Calculated properties

Ni5O6 (C2/m)
functional: r2SCAN+U
remark: the magnetic order is undecided
largest atomic magnetic moment: 1.66 μB
J_s: 0.22 T
energy gain of the FM state over the most stable alternative spin configuration: -46 meV per magnetic atom

HfTi2VO6 (R3), (0001) surface
functional: DFT (r2SCAN)
surface energy: 1.20 J/m2

triclinic RbCs6SiAs7S15 (P1)
functional: an optimally tuned hybrid (PBE-based, with a spin-orbit correction)
calculated band gap indirectness (E_dir − E_g) from the optimally tuned hybrid: 0.04 eV

marokite (Mn2CaO4)
functional: r2SCAN+U
total magnetic moment per atom: 0.00 μB per atom

(0001)-oriented trigonal Sc6Tl2Sb3Te6 surface (P-31m)
functional: DFT (r2SCAN)
surface energy: 0.14 J/m2

BiSbSe3 (Pnma)
functional: HSE06+D3
calculated min. direct gap: 1.27 eV
bandgap calculated with spin–orbit coupling (SOC): 0.86 eV
density ρ: 7.24 g/cc
energy above the convex hull of competing phases: -2 meV per atom

tetragonal In2Hg5S8 (I-4m2)
functional: hybrid DFT (HSE06)
calculated min. direct gap: 1.37 eV
bandgap calculated with spin–orbit coupling (SOC): 1.34 eV

monoclinic WPb2O5 (C2/m)
functional: DFT (r2SCAN)
V/N: 17.6 Å3/atom

triclinic Cu3Gd11CeBaO24 (P1)
functional: hybrid DFT (HSE06)
V/N: 14.1 Å3/atom

cubic VTaCs2N4 (F-43m)
functional: QSGW with the vertex
vertex-corrected QSGW band gap: 2.18 eV
minimum vertical gap E_g,dir at the vertex-corrected QSGW level: 2.22 eV

NbIr2 (I4/mmm), no spin
functional: DFT (r2SCAN)
formation enthalpy: -0.36 eV/atom

CoSbS (Pbca)
functional: hybrid DFT (HSE06)
calculated E_gap: 1.31 eV
lab value: band gap = 0.62 eV (single crystal, 10 K, absorption edge in optical conductivity)

monoclinic Bi2O8Se2 (C2/c)
functional: HSE06+D3
formation enthalpy: -0.94 eV/atom

orthorhombic In3AgSe5 (C222_1)
functional: r2SCAN+rVV10
shear modulus G: 13 GPa
Young modulus: 36 GPa

cubic CuCeCs2F6 (Fm-3m)
functional: r2SCAN+U
remark: the magnetic order is undecided
largest atomic magnetic moment: 0.94 μB
J_s: 0.06 T
energy gain of the FM state over the most stable alternative spin configuration: 0.0 meV per magnetic atom

tetragonal BiPt2Nd2Pr3 (I-42m), H_i center
functional: DFT (r2SCAN)
remark: 4f moments left out
binding energy of a single interstitial H atom: 1.03 eV
ΔV on adding one H atom: 2.8 Å^3
change in total magnetic moment of the cell on adding one H atom: 0.00 μB

La3SbN (Pm-3m)
functional: DFT (r2SCAN)
formation enthalpy: -1.23 eV/atom

triclinic ScBi16GdAs6Te18 (P1)
functional: r2SCAN+rVV10
remark: the magnetic order is undecided
largest atomic magnetic moment: 7.03 μB
J_s: 0.06 T
energy gain of the FM state over the most stable alternative spin configuration: -1 meV per magnetic atom

cubic IrZrSb (F-43m)
functional: DFT (r2SCAN)
density ρ: 10.61 g/cc
energy above the convex hull of competing phases: -350 meV per atom
cohesion energy: 6.21 eV/atom

rhombohedral LaNa3O3 (R-3)
functional: r2SCAN+rVV10
incompressibility: 68 GPa

Sc7Ta2N11 (P4/mmm)
functional: r2SCAN+rVV10
formation enthalpy: -1.82 eV/atom

cubic Co4NaAs12 (Im-3)
functional: DFT (r2SCAN)
formation enthalpy: -0.29 eV/atom

LiClF4 (I-4)
functional: DFT (r2SCAN)
formation enthalpy: -1.46 eV/atom

Ra4P2S (I-42d)
functional: r2SCAN+rVV10
formation enthalpy: -1.46 eV/atom

monoclinic yttrium oxyfluoride (P2_1/c)
functional: an estimate of Ce³⁺'s light (PBEsol ΔSCF and a learned potential's force constants)
estimated Stokes shift of the Ce³⁺ emission: 0.19 eV
est. emission FWHM per band (Ce³⁺ doublet, 300 K): 178 meV

Ta2NbAu2 (I4/mmm), (001) surface, slab: large
functional: DFT (r2SCAN)
DFT-r2SCAN adsorption energy of atomic hydrogen: -0.11 eV
DFT-r2SCAN adsorption energy of atomic chlorine: -1.33 eV
hydrogen adsorption energy minus chlorine adsorption energy with the r2SCAN meta-GGA functional: 1.22 eV

BaPbS2 (P21/c)
functional: HSE06 with spin-orbit coupling where it matters, at 300 K
hole density-of-states effective mass (HSE06): 0.76 m_e

Cs2CuSbSe4 (I-4)
functional: hybrid DFT (HSE06)
V/N: 34.5 Å3/atom

Sr2SbO2(PO4) (P21)
functional: DFT (r2SCAN)
density ρ: 4.38 g/cc
cohesion energy: 5.37 eV/atom

rhombohedral Al2Fe3Ti3 (R-3m)
functional: DFT (r2SCAN)
largest atomic magnetic moment: 2.50 μB
J_s: 0.35 T
Fermi-level spin polarization magnitude: 0.00 %
energy gain of the FM state over the most stable alternative spin configuration: 17 meV per magnetic atom

monoclinic TaAgCa2O6 (P2_1/m)
functional: the study of doping limits (r2SCAN, against HSE06's band edges)
n-type doping limit below the CBM: -0.77 eV
p-type doping limit above the VBM: 1.34 eV

trigonal silicon mononitride (P-3m1)
functional: hybrid DFT (HSE06)
formation enthalpy: -0.73 eV/atom